Simulation summary

| Compound | Symmetry | experiment | Method | Result |
|---|---|---|---|---|
| tetragonal AuCsCl3 perovskite | - | a = 7.49, c = 10.87 Å (tetragonal perovskite superlattice) | r²SCAN+D3 | lattice constant a 7.378 Å; c lattice constant 10.862 Å |
| ErAu2 | I4/mmm | a = 3.662, c = 8.92 Å (diffraction) | revPBE+D3 | lattice constant a 3.638 Å; c lattice constant 8.914 Å |
| cubic Sn2Ir | Fm-3m | a = 6.34 Å (fluorite, 298 K) | PBE+D3 | lattice constant a 6.366 Å |
| spinel V2MnO4 | - | a = 8.518 Å (cubic spinel, 298 K) | r²SCAN0 | lattice constant a 8.496 Å |
| CoF2 | P42/mnm | a = 4.699, c = 3.196 Å (rutile type) | r²SCAN+U | lattice constant a 4.689 Å; c lattice constant 3.189 Å |
| cubic V4GaS8 | - | a = 9.661 Å (300 K, X-ray powder diffraction) | r²SCANh | lattice constant a 9.827 Å |
| forsterite (Mg2SiO4) | - | a = 10.205, b = 5.984, c = 4.754 Å (295 K, diffraction, on the paper's own axes) | PBEsol | lattice constant a 10.213 Å; length of lattice vector b 5.990 Å; c lattice constant 4.765 Å |
| hexagonal GeO2 | - | a = 4.987, c = 5.652 Å (α-quartz type, 299 K) | PBEsol | lattice constant a 4.990 Å; c lattice constant 5.692 Å |